compound; symmetry; theory; enthalpy of formation [eV/atom]; experimental value
orthorhombic IrSI; Pnma; r2SCAN+rVV10; -0.25; -
rhombohedral Mn2Pt3C6N6; R-3; DFT (PBEsol); 0.23; -
orthorhombic Ti3O; Immm; DFT (r2SCAN); -1.44; -
In2TeS2; Cmc21; r2SCAN+rVV10; -0.60; -
orthorhombic chromium(III) oxychloride; Pmmn; r2SCAN+rVV10; -2.06; formation enthalpy = -139 kcal/mol
cubic Al2CuCo3Mn2; Pn-3m; DFT (r2SCAN); -0.34; -
CsAuCd2P2; C2/m; r2SCAN+rVV10; -0.32; -
orthorhombic strontium monosilicide; Pnma; DFT (r2SCAN); -0.54; SrSi (Cmcm): formation enthalpy = -103.4 kJ/mol (powder, 298 K, Knudsen effusion mass spectrometry and weight loss)
rhombohedral TiFeSr2O6; R-3m; DFT (r2SCAN); -2.84; -
orthorhombic Ni4Se5; C222_1; DFT (r2SCAN); -0.29; Ni0.80Se (alloy): formation enthalpy = -66.2 kJ/mol (synthesis at 1050 K, recalculated to 298.15 K, direct synthesis calorimetry)
orthorhombic Ti7Cl16; Pnnm; r2SCAN+rVV10; -1.93; -
monoclinic Cu7Ag2O8; P2/m; DFT (r2SCAN); -0.60; -
monoclinic Pt2LiNa3S6; C2/m; DFT (PBE); -0.77; -
tetragonal NbZrSi; P4/nmm; DFT (r2SCAN); -0.80; -
monoclinic Mn3FeO8H; Cm; DFT (r2SCAN); -1.79; -
monoclinic calcium bromide iodide; P2_1/c; DFT (PBE); -1.86; -
monoclinic lanthanum calcium oxyborate; Cm; DFT (r2SCAN); -3.21; -
Mg2Ru5Sn3; P63/mmc; DFT (r2SCAN); -0.03; -
Ir2Pt6B; I4/mmm; DFT (PBE); 0.05; -
rhombohedral Ni9ZrHf2; R-3m; DFT (r2SCAN); -0.48; -
tetragonal sodium indate; I-42d; DFT (PBE); -1.51; -
rhombohedral lanthanum borate; R3m; DFT (r2SCAN); -3.26; -
BaAgVO4; P-3m1; r2SCAN+U; -2.23; -
rhombohedral AcK3Br6; R3; r2SCAN0; -2.21; -